Computed values

PBEsol gives ScPtCuSn (F-43m) an elastic stiffness coefficient c44 of 69.12 GPa and a Poisson's ratio (Voigt–Reuss–Hill average) of 0.405.

PBEsol gives hedenbergite (CaFeSi2O6) (magnetic moments reversed on every other (001) plane) a cell volume per atom of 11.2 Å³/atom. When CaFeSi2O6 (C2/c) is measured, the volume is 11.27 Å³/atom (diffraction).

r²SCAN gives PdCu2Zn2 (R-3m) a ΔEf of -0.24 eV atom⁻¹.

LDA predicts that cubic CsHgCl3 (Pm-3m) has a lowest zone-centre optic mode frequency (negative when imaginary) of 32.62 cm^-1.

PBEsol gives CaCu2As2 (P4/nmm) a calculated bandgap energy of 0.00 eV.

WC gives Hf4PtPd (P4/mmm) (+1.5% biaxial strain in the (001) plane) an electronic density of states near the Fermi level (within about 0.2 eV) of 0.534 states/eV per atom.

HSE06 predicts that ordered Rb0.5K0.5BaP (P-4m2) has a ΔEf of -0.74 eV atom⁻¹.

BLYP+D3(BJ) predicts that PNO2F6 (C2/m) (+2% biaxial strain in the (001) plane) has an energy relative to the unstrained structure of 1.855 meV/atom and a mean in-plane normal stress in the tension-positive convention of 1.169 GPa.

r²SCAN gives Cd5Al2 (C2/c) a cell volume per atom of 20.8 Å³/atom.

HSE06 predicts that hemusite (Cu6SnMoS8) has a calculated smallest valence-to-conduction band gap at the same k-point of 1.844 eV and a reciprocal of the direction-averaged inverse hole effective mass of 0.622 m₀.

HISS predicts that Ba2CeSnO6 (Fm-3m) has an effective mass of electrons of 2.96 m₀.

r2SCAN+rVV10 predicts that Cd2CuC10N4O8H14Cl4 (P-1) has a maximum local spin moment of 0.691 μ_B.